First-principles data

LDA run on Co₉PdPt₂ (space group P4/mmm, tetragonal) finished: mean atomic volume = 11.3 Å^3/atom
MACE-MPA-0 (machine-learned potential) run on anatase TiO2 (space group I41/amd) finished: energy difference ΔE vs. the rutile-type polymorph = -29.34 meV per atom
PBE+U run on CrF₃O₉V₅ (space group Amm2, orthorhombic) finished: magnetic moment per atom = 0.56 Bohr magnetons per atom
GW (G0W0 from PBE) run on carbon (C) (space group Fd-3m, cubic) finished: calculated band-gap energy = 5.49 eV; vs measured: band gap = 5.33 eV (diamond, 298 K)
PET-OMAD-S (machine-learned potential) run on bismuth telluride (Bi₂Te₃), freestanding sheet, +0.75% in-plane biaxial strain (remark: without LO-TO splitting) finished: highest optical phonon frequency at Γ = 149 cm-1
HSE03 run on titanium ditelluride (TiTe₂), freestanding sheet finished: calculated band-gap energy = 0.00 eV
PBE+D3(BJ) run on ReS₃SeTi (space group P3m1, trigonal) finished: mean atomic volume = 18.5 Å^3/atom
GGA-PBEsol run on Nb2AsP (space group Imm2), +4.5% shear strain between [010] and [100] finished: total energy per atom referenced to zero strain = 19.78 meV per atom, shear stress τ = 8.585 GPa
AM05 run on Li2CO3 (space group P63/mcm) finished: mean atomic volume = 8.2 Å^3/atom; vs measured: Li2CO3 (C2/c): volume = 9.74 Å³/atom (diffraction)
LDA run on ordered CoGe₀.₅Si₂.₅Pd (space group P4mm, tetragonal), lattice parameters set to Co₂AgPd₂Si₅ values finished: DOS within ~0.2 eV of E_F = 0.594 states/eV per atom
r2SCAN+D4 run on ordered Mg₀.₅Hg₀.₅O (space group P3m1, trigonal) finished: lowest zone-center optical phonon frequency (negative if imaginary) = 34.60 cm-1
r²SCAN run on Li₈OS₃ (space group Pm-3m, cubic), under biaxial strain of +0.75% in the (001) plane finished: electron effective mass m* = 0.46 mₑ
LDA run on ordered Sn₀.₅Ge₀.₅Se (space group Pmc2₁, orthorhombic), uniaxial ε_[100] = -4.5%, ε_⊥ = 0 finished: total energy per atom referenced to zero strain = 15.09 meV per atom, uniaxial stress (+ tensile, − compressive) = -4.504 GPa
LDA run on STeTi (space group P6₃mc, hexagonal) finished: mean atomic volume = 21.9 Å^3/atom
GGA-PBE run on Zr4Nb2N3 (space group C2/m) finished: DOS within ~0.2 eV of E_F = 0.690 states/eV per atom
PET-OMat-S (machine-learned potential) run on chalcopyrite MgSiAs2 (space group I-42d) finished: lowest zone-center optical phonon frequency (negative if imaginary) = 76.55 cm-1